First-principles data

vacancy-ordered double perovskite cesium tin(IV) iodide, (111) slab, 20.9-Å-thick slab by PBE0@PBE -> calculated E_gap 1.8 eV
InAl₂GaO₆ (R3, no. 146) by DFT-PBEsol -> Debye temperature from elastic constants 656.7 K
ZrTiN₂ (P4/mmm, no. 123), neutral Zr antisite on the Ti site, cell size N_atoms = 32 by DFT (LDA) -> average outward movement of the atoms coordinating the defect site 0.054 Å, maximum host-atom displacement 0.055 Å
alpha-platinum dioxide (P3̄m1, no. 164) by PBE+D3(BJ) -> mean atomic volume 12 Å3/atom
PbCdSSe (R3m, no. 160), (112̄0) slab, 8.2-Å-thick slab by HSE03 -> calculated Eg^dir 2.146 eV
TiTaCN (R3m), neutral Ta vacancy, 28-atom cell, from the pure elements by RPBE (remark: doubtful: it includes the strain energy of another functional's geometry) -> defect formation energy 2.3 eV
Cd₃Se₂Te (P3m1, no. 156), S at the Se position (site 1 of 2), site fraction 1/18 by DFT (LDA) -> substitutional energy -0.2 eV
WCoB (Pnma, no. 62), (001) slab, 9.8-Å-thick slab by DFT-PBE -> work function 4.2 eV
Hg4ZnCdTe6 (C2) by HSE06@PBE -> calculated E_gap 1.1 eV
Na₂Ag₂TeSe (P4mm, no. 99) by hybrid DFT (HSE06) -> calculated E_gap 1.0 eV
Sb₄S₃Te₃ (C2/m, no. 12) by DFT (LDA) -> mean atomic volume 27 Å3/atom
Zn₂BVAs₄ (I4̄, no. 82), (100) slab, 13.4-Å-thick slab by PW91 -> work function 4.6 eV
chalcopyrite zinc tin arsenide (I4̄2d, no. 122), (110) slab, 8.3-Å-thick slab by hybrid DFT (HSE06) -> conduction band minimum below the vacuum level 4.2 eV
wurtzite InSb (P63mc), (10-10) surface, 15.9 Å film by DFT-PBEsol -> VBM depth below vacuum 4.5 eV; vs experiment: InSb (F-43m): ionisation energy = 4.8 eV (sum of gap and electron affinity)
lanthanum silver oxysulfide (P4/nmm, no. 129) by MACE-MPA-0 (machine-learned potential) -> mean atomic volume 19 Å3/atom; vs experiment: volume = 18.74 Å³/atom (diffraction)
MgPbO₂ (P4/nmm, no. 129), (100) slab, 4.0-Å-thick slab by LAK -> VBM depth below vacuum 4.9 eV